Calculated properties

With DFT (PBEsol), we obtain for Ti<sub>4</sub>C<sub>2</sub>SbAs (P-6m2) a lowest optical phonon at the zone centre (negative if imaginary) of 90.79 cm⁻¹, a resistivity from phonons at 300 K (in the basal plane) of 24.01 μΩ cm, a resistivity from phonons at 300 K (along c) of 57.88 μΩ cm, an electron-phonon coupling constant λ of 0.467 and an electrons' mean free path at 300 K of 4.881 nm.
With r2SCAN-L, we obtain for MgAu<sub>2</sub>ZnAl (P3m1) a theoretical band gap of 0.0 eV.
With r2SCAN+D3(BJ), we obtain for SrTe (P6<sub>3</sub>/mmc) (at 4.5 GPa) a volume of 34 Å³ per atom.
Calculations on ScPdSi (Pnma) with DFT (PBEsol) yield a density of states within about 0.4 eV of the Fermi level of 0.640 states/eV per atom, a shear modulus (Hill average) of 59.29 GPa, a Young's modulus (Hill average) of 155.6 GPa, a Poisson's ratio (Hill average) of 0.312, a longitudinal speed of sound in a polycrystal of 5.939 km/s and a transverse speed of sound in a polycrystal of 3.102 km/s.
With rigid-ion Morse (force field), we obtain for Sr<sub>2</sub>CaMgO<sub>4</sub> (Cmmm) (remark: doubtful: the cell and its end members may not have kept one structure) an energy of mixing from Ca3MgO4 and Sr3MgO4 in the Cmmm structure of 67.66 meV/atom.
Calculations on Hg<sub>2</sub>Zn<sub>2</sub>Se<sub>3</sub>Te (C2) with PBE0 yield a highest zone-centre vibration of the computed cell of 207.9 cm⁻¹.
Calculations on HfMoSi<sub>2</sub>C<sub>4</sub> (P3m1) (-1% biaxial strain in the (0001) plane) with HSE03 yield a volume of 12 Å³ per atom.
When CO2 (Pa-3) at ambient pressure is measured, the volume is 14.82 Å³/atom (150 K, diffraction). Calculations on CO<sub>2</sub> (Pnma) (at 2 GPa) with r2SCAN+D3(BJ)-ATM yield a volume of 12 Å³ per atom.
With PET-OMat-S+D3(BJ) (machine-learned potential), we obtain for LiRbKSb (F-43m) (remark: without LO-TO splitting) a highest zone-center phonon of 140 cm⁻¹.
Calculations on Ta<sub>5</sub>Mo<sub>3</sub> (Im-3m) with MACE-MPA-0 (machine-learned potential) yield a lowest optical phonon at the zone centre (negative if imaginary) of 119.5 cm⁻¹.
With r2SCAN meta-GGA, we obtain for ScBr<sub>2</sub>I (P6<sub>3</sub>/mmc) a density of states within about 0.2 eV of the Fermi level of 0.764 states/eV per atom.
Calculations on ZnMg3SeTeS2 (Pmm2, #25) with DFT (PBEsol) yield a mean electronic relative permittivity of 5.334 and a long-wavelength refractive index (mean over directions) of 2.310.